formula  symmetry  system  theory  remark  result  measured
Nb2RuN (niobium ruthenium nitride)  P-6m2, no. 187  -  DFT-PBEsol  -  energy of formation -0.5 eV per atom  -
W2VSi2Ge  Cmmm, no. 65  -  DFT-r2SCAN  -  volume 14 Å³ per atom  -
HfZrN2O  I4mm, no. 107  ε_[110] = +0.5%, uniaxial  DD-r2SCANH  -  calculated smallest direct gap 3.680 eV  -
BeSnPAs  Cc, no. 9  -  DFT-HSE06  -  energy of formation -0.3 eV per atom  -
WZ gallium arsenide  -  (11-20) biaxial strain, ε = -1.5%  DFT-HSE06  -  calculated smallest direct gap 1.334 eV  unstrained GaAs (zincblende, F-43m): band gap = 1.42 eV (300 K, spectroscopic ellipsometry)
NaRhF6 (sodium rhodium fluoride)  R-3, no. 148  -  mBEEF  -  density of states within about 0.2 eV of the Fermi level 0.656 states/eV per atom; spin polarisation near the Fermi level -100 %; largest spin moment on one atom 1.209 μB  -
ZnS (zinc sulfide)  P42/mnm, no. 136  -  DFT-r2SCAN  -  volume 21 Å³ per atom  ZnS (10-layer polytype, P63mc): volume = 19.76 Å³/atom (diffraction)
AgIn3As2S2  P-4m2  at 4.5 GPa  optPBE-vdW  -  lowest optical phonon at the zone centre (negative if imaginary) 11.52 cm⁻¹  -
LaCuO3 (lanthanum copper oxide)  R-3c, no. 167  ε_[0001] = -1.2%, uniaxial  DFT-PBEsol  -  volume 11 Å³ per atom  unstrained LaCuO3 (R-3c): volume = 11.54 Å³/atom (diffraction)
AlBiS2 (aluminum bismuth sulfide)  P2/c, no. 13  -  MS-B86bl  -  density of states within about 0.2 eV of the Fermi level 0.118 states/eV per atom  -
NbCu  P4/mmm  -  BEEF-vdW  -  volume 15 Å³ per atom  -
W-Ru-Cu compound W2RuCu  Cmmm, no. 65  -  HISS  -  density of states within about 0.2 eV of the Fermi level 0.360 states/eV per atom  -
Pd-Cu-In compound PdCuIn2  P4/mmm, no. 123  -  PET-OMat-S (machine-learned potential)  -  shear modulus (Hill average) 20.77 GPa; Young's modulus (Hill average) 57.93 GPa; elastic constant C11 105.9 GPa; elastic constant C12 85.85 GPa; elastic constant C13 80.58 GPa; elastic constant C33 117.7 GPa  -
Mo-Cu compound Mo7Cu  P4/mmm, no. 123  in the Mo7Ag lattice  mBEEF  -  density of states within about 0.2 eV of the Fermi level 0.915 states/eV per atom  -
CaCu4P2  R-3m  -0.5% biaxial strain in the (0001) plane  DFT-r2SCAN  without LO-TO splitting  top optical phonon 287 cm⁻¹  -
NbBSe  R-3m, no. 166  -  optB88-vdW  -  calculated band gap 0.0 eV  -